Simulation summary

- ZrCs2BrCl5 (Cm, no. 8): rMGGAC (remark: doubtful) electron effective mass 2.96 m₀
- IrAsTe (Pmn21, no. 31), -1% biaxial strain in the (100) plane: HSE06 calculated band-gap energy 0.8 eV
- ZnCu2Y2 (Immm, no. 71), on the lattice of Y2Pt2Zn: PBEsol e-ph coupling constant 0.668, mean free path le of conduction electrons at 300 K 3.242 nm
- Au, +0.75% uniaxial strain along [111]: optB86b-vdW (remark: doubtful: the k-mesh, or the interpolation on it, may be too coarse) volume per atom 17 A^3/atom; vs experimental value: unstrained Au (Fm-3m): volume = 16.88 Å³/atom (293 K, diffraction)
- SnCd2Rb2Te4 (C2/m, no. 12): r2SCAN+SOC E_form -0.8 eV per atom
- Al2InN3 (P-3m1, no. 164), -0.8% uniaxial strain along [11-20]: optB88-vdW volume per atom 10 A^3/atom
- La2CuSiAl6 (P4mm, no. 99): LAK E_form -0.4 eV per atom
- HfVSn (I4/mmm): r2SCAN E_form -0.2 eV per atom
- Ba2V3O9 (P21), +0.5% biaxial strain in the (001) plane: HSE06 maximum local spin moment 0.781 Bohr magnetons, E_strain 0.272 meV per atom, mean in-plane stress (negative in compression) 0.594 GPa
- Nb6CN5 (R32, no. 155): HSE06 volume per atom 11 A^3/atom
- ZnMg3SeTe3 (Cm, no. 8): PBEsol E_form -0.8 eV per atom
- Al2Ga2N3P (P3m1, no. 156), +2.4% uniaxial strain along [1-100]: AM05 density of states N(E) averaged over approximately EF ± 0.2 eV 0.053 states/eV per atom
- MoTiReS6 (P3m1, no. 156): LDA density of states N(E) averaged over approximately EF ± 0.2 eV 0.496 states/eV per atom, maximum local spin moment 0.000 Bohr magnetons
- Ba2OsBiO6 (R-3), +1.5% uniaxial strain along [1-100], other dimensions held: r2SCAN+D3(BJ) (remark: not the ground state) maximum local spin moment 1.630 Bohr magnetons, E_strain 2.089 meV per atom, uniaxial tensile stress (negative in compression) 2.994 GPa
- CdSr2O3 (I4/mmm, no. 139): HLE17 (remark: doubtful) directional harmonic mean hole mass ⟨1/mh*⟩⁻¹ 1.716 m₀
- Ga4ScN5 (I-4m2, no. 119): PET-OMat-S+D3(BJ) (machine-learned potential) E_form -0.8 eV per atom
- CdHg3O4 (Pm), +1% biaxial strain in the (010) plane: BEEF-vdW E_strain 0.965 meV per atom, mean in-plane stress (negative in compression) 0.961 GPa
- Ni2LaAs2 (P-3m1, no. 164): r2SCAN ρ 7.136 g cm⁻³, mean nearest-neighbour distance 2.444 Å, lattice parameter a 3.977 Å, unit-cell parameter c 6.900 Å, mean La-site bond distance (CN = 6) 3.048 Å
- Zn2SrRbKSe4 (Cm, no. 8): SevenNet-l3i5+D3(BJ) (machine-learned potential) E_form -1.2 eV per atom
- SrKI3 (Cmcm, no. 63): MS-B86bl volume per atom 49 A^3/atom
- Ag2SrS2 (P-3m1, no. 164): PBEsol B0 66 GPa
- AlAsO4 (Cmcm): PBEsol volume per atom 11 A^3/atom; vs experimental value: AlAsO4 (P3121): volume = 13.63 Å³/atom (293 K, diffraction)
- Ga3AlBAs5 (R3m), on the lattice of Ga3AlBP5: HSE06 calculated Eg^dir 1.086 eV
- Ag2B2SeS3 (P1, no. 1): PBEsol directional harmonic mean hole mass ⟨1/mh*⟩⁻¹ 0.672 m₀, Hill shear modulus 15.54 GPa, VRH-averaged elastic modulus E 39.79 GPa, frequency of the highest optical mode at Γ in the computed cell 790.0 cm^-1, mixing energy relative to AgBS2 and AgBSe2 in the C2/c structure 2.935 meV per atom, VRH Poisson's ratio 0.281
- BiSnCaBa (Pmmm, no. 47): r2SCAN lowest optical phonon frequency at Γ (imaginary shown as negative) 46.11 cm^-1
- ZnPd6Hf (P4/mmm, no. 123): r2SCAN ρ 12.05 g cm⁻³, mean nearest-neighbour distance 2.763 Å, lattice parameter a 3.945 Å, unit-cell parameter c 7.811 Å, mean Zn-site bond distance (CN = 12) 2.766 Å
- V2MgS4O2 (Cm, no. 8): PBEsol B0 25 GPa
- TlGaMgSe2Te2 (C2, no. 5), +1.5% shear strain between [001] and [010]: PBEsol calculated Eg^dir 0.377 eV
- Ti2HfGeO8 (P2/m, no. 10): PBEsol E_form -2.9 eV per atom
- Ga2Rh3Y (P6/mmm, no. 191): HSE06 Hill shear modulus 87.98 GPa, VRH-averaged elastic modulus E 223.4 GPa, c11 260.8 GPa, c12 85.10 GPa, c13 111.7 GPa, c33 330.4 GPa
- CuIn3As2S2 (P-4m2), on the lattice of CuIn3P2S2: SevenNet-l3i5 (machine-learned potential) (remark: without LO-TO splitting) ω_max(Γ) 288 cm^-1
- Ga3Ge (Fm-3m, no. 225): PET-OMat-S (machine-learned potential) E_form 0.1 eV per atom